Q: What does DFT (PBEsol) give for CrFeHgZn (P4mm) (remark: not the ground state)?
A: The unit-cell edge length a is 3.102 angstrom, the unit cell dimension c is 6.102 angstrom, the density ρ is 10.57 g/cm³, the mean distance to the closest neighbouring atom is 2.613 angstrom, the shortest Fe nearest-neighbour distance is 2.540 angstrom and the longest Fe bond length in the first coordination shell is 2.764 angstrom.

Q: What does DFT (PBEsol) give for N6Nb3Ti2V (P3m1) (under biaxial strain of +2% in the (0001) plane)?
A: The unit-cell edge length a is 3.065 angstrom, the unit cell dimension c is 14.67 angstrom, the density ρ is 7.087 g/cm³, the mean distance to the closest neighbouring atom is 2.135 angstrom, the shortest V nearest-neighbour distance is 2.079 angstrom and the longest V bond length in the first coordination shell is 2.108 angstrom.

Task: estimate the r2SCAN meta-GGA result for O5Ta2 (Cm).
Answer: unit-cell edge length a 12.67 angstrom, unit-cell parameter b 7.003 angstrom, unit cell dimension c 7.166 angstrom, density ρ 8.155 g/cm³, mean distance to the closest neighbouring atom 1.939 angstrom and β (conventional cell) 121.9 °
When O5Ta2 (α, tetragonal) is measured, the density is 8.37 g/cm³.

Task: estimate the DFT (PBEsol) result for stannite Cu2CdSnSe4 (I-42m).
Answer: unit-cell edge length a 5.804 angstrom, unit cell dimension c 11.40 angstrom, density ρ 5.831 g/cm³, mean distance to the closest neighbouring atom 2.448 angstrom, shortest Cu nearest-neighbour distance 2.392 angstrom and longest Cu bond length in the first coordination shell 2.392 angstrom
As measured, Cu2CdSnSe4 (I-42m) has a = 5.832 Å (tetragonal) and a density of 5.77 g/cm³ (tetragonal, calculated from lattice parameters, X-ray).

Q: What does r2SCAN meta-GGA give for Ga4Ti5 (P63/mcm) (under biaxial strain of -2.4% in the (0001) plane)?
A: The unit-cell edge length a is 7.635 angstrom, the unit cell dimension c is 5.475 angstrom, the density ρ is 6.227 g/cm³, the mean distance to the closest neighbouring atom is 2.610 angstrom, the shortest Ga nearest-neighbour distance is 2.573 angstrom and the longest Ga bond length in the first coordination shell is 2.823 angstrom.
As measured, unstrained Ga4Ti5 (P63/mcm) has a = 7.861, c = 5.452 Å (diffraction).

Q: What does r2SCAN meta-GGA give for PtTl4 (Im-3m) (at 3 GPa)?
A: The unit-cell edge length a is 6.498 angstrom, the density ρ is 12.26 g/cm³, the mean distance to the closest neighbouring atom is 2.814 angstrom, the shortest Tl nearest-neighbour distance is 2.814 angstrom, the longest Tl bond length in the first coordination shell is 2.814 angstrom and the relative change in volume ΔV/V_0 is -6.108 %.

Task: estimate the DFT (PBE) result for NiSiZr (Pnma).
Answer: unit-cell edge length a 6.482 angstrom, unit-cell parameter b 3.810 angstrom and unit cell dimension c 7.294 angstrom
In experiments on it, a = 6.47, b = 3.815, c = 7.263 Å (quoted from experiment, on the paper's own axes).

Task: estimate the DFT (PBE) result for Si4TiV (F222) (at a pressure of 1.5 GPa).
Answer: unit-cell edge length a 4.677 angstrom, unit-cell parameter b 8.094 angstrom, unit cell dimension c 8.441 angstrom, density ρ 4.389 g/cm³, mean distance to the closest neighbouring atom 2.495 angstrom and shortest Ti nearest-neighbour distance 2.514 angstrom